Crystal; Space group; System; Method; Mean atomic volume [A^3/atom]; observed
orthorhombic BeSiN2; Pna21; -0.75% biaxial strain in the (001) plane; r2SCAN meta-GGA; 8.2; unstrained BeSiN2 (Pna21): volume 8.36 Å³/atom (diffraction)
YScTa2O8; I-4; -; HSE06 hybrid DFT; 11.6; -
tetragonal BiSSc; No. 129; -; r2SCAN meta-GGA; 23.7; -
monoclinic ClSbSe; No. 5; -; PET-OMAD-S+D3(BJ) (machine-learned potential); 26.2; -